Calculated properties

formula, symmetry, case, measured, functional, remark, calculated smallest direct gap [eV]
ZnSe, -, "(110) surface plane, 14.2 Å film", ZnSe (F-43m): band gap = 2.7 eV (p-type), HSE06@PBE, -, 2.526
Si-III, -, "(001) surface plane, 10.0 Å film, hydrogen-capped", "bulk Si (BC8, Ia-3): band gap = 0.03 eV (direct)", PBE+rVV10L, -, 0.476
ordered Mg₀.₄Hg₀.₄Zn₀.₂Te, Cm, "(010) surface plane, 4.5 Å film", -, WC, -, 2.087
MgGeN2, P3m1, -, "MgGeN2 (Pna21): band gap = 4.28 eV (film, optical transmittance)", r2SCAN, -, 0.645
YGaO₃, C2/m, "(001) surface plane, 6.0 Å film", -, HSE06@PBE, -, 3.821
WS₂, P6₃/mmc, "two-dimensional crystal, 2 layers", "bulk WS2 (P63/mmc): smallest direct gap = 2.0 eV (300 K, A exciton transition energy, exciton binding not added)", LDA, -, 1.931
M'-YTaO₄, -, -, YTaO4 (C2/c): band gap = 5.0 eV (transmittance), HSE06@PBE, -, 6.311
PbCdTe₂, R3m, -, -, PBE+D3(BJ), -, 0.862
Ca₄PAsI₂, C2/m, -, -, LDA, -, 1.744
tetragonal BiOI, -, "two-dimensional crystal, 1 layer", "bulk BiOI (P4/nmm): smallest direct gap = 1.94 eV (298 K, optical absorption)", optB88-vdW, -, 1.962
ordered Ga₀.₈Al₀.₂P₀.₂As₀.₈, Imm2, "(100) surface plane, 4.0 Å film", -, PBEsol+D3, -, 1.787
TlInAl₂Br₈, P-1, "two-dimensional crystal, 2 layers", -, HSE06@PBE, -, 3.009
Cd₂ZnS₂Se, P3m1, "(11-20) surface plane, 4.1 Å film", -, LDA, -, 2.165
wurtzite CdTe, -, "(11-20) surface plane, 13.8 Å film", "CdTe (wurtzite, P63mc): band gap = 1.53 eV (nanostructure, micro-photoluminescence)", PBEsol, -, 1.386
zinc-blende Si₀.₅Ge₀.₅, -, "(110) surface plane, 7.9 Å film, hydrogen-capped", -, PBE, -, 1.269
ordered Bi₂S₁.₅Se₁.₅, Pm, "two-dimensional crystal, 1 layer", -, PBE0@PBE, -, 2.404
ZnWO₄, P2/c, "(001) surface plane, 9.8 Å film", -, HSE06@PBE, -, 4.920
WSSe, R3m, "two-dimensional crystal, 3 layers", "WSSe (alloy, P63/mmc): optical gap = 1.77 eV (1 layer, micro-photoluminescence peak)", LDA, -, 0.854
Ba₂PCl, R-3m, "(11-20) surface plane, 9.1 Å film", -, HSE06@PBE, -, 1.870
3C-AlN, -, "(110) surface plane, 6.2 Å film", "AlN (F-43m): smallest direct gap = 5.93 eV (film, spectroscopic ellipsometry)", PBE0@PBE, -, 4.712
rutile SnO2, P42/mnm, "(001) surface, 4.9 Å film", "bulk SnO2 (tetragonal, P42/mnm): band gap = 3.6 eV", HSEsol, -, 2.093
GeSi₅, P3m1, "(11-20) surface plane, 5.8 Å film, hydrogen-capped", -, HSE06@PBE, -, 2.151
quartz (SiO₂), P3₂21, "(10-10) surface plane, 11.4 Å film", "bulk SiO2 (P42/mnm): optical gap = 8.75 eV (single crystal, 290 K, optical absorption threshold)", HSE06, doubtful: the cell's symmetry or starting geometry may have kept it from a lower structure, 4.268
zinc-blende GaAs, F-43m, -, "band gap = 1.42 eV (sphalerite, 298 K)", HSE03, -, 1.112
ordered Sn₀.₅Ge₀.₅Se₀.₅Te₀.₅, P4mm, "(110) surface plane, 5.9 Å film", -, TPSS, -, 0.977
ordered Sn₀.₅Ge₀.₂₅Si₀.₂₅, R3m, "(11-20) surface plane, 4.2 Å film, hydrogen-capped", -, r2SCAN, -, 2.060
ilmenite-type LiAsO₃, -, "(11-20) surface plane, 9.6 Å film", -, HSE06@PBE, -, 4.781
Al₃SbAs₂, P3m1, "(11-20) surface plane, 8.3 Å film", -, r2SCAN, -, 1.463
Sn2S3Se, Cm, "sheet, 2 layers", -, LDA, -, 0.981
1T-SnSSe, -, -, -, HSE06@PBE, -, 2.002
Y₃AlN₄, R-3m, "(11-20) surface plane, 5.0 Å film", -, HSEsol, -, 0.902
Bi2TeSe2, C2/m, "sheet, 2 layers", "bulk Bi2TeSe2 (alloy, R-3m): band gap = 0.25 eV (ARPES at 10-80 K)", LDA, -, 0.471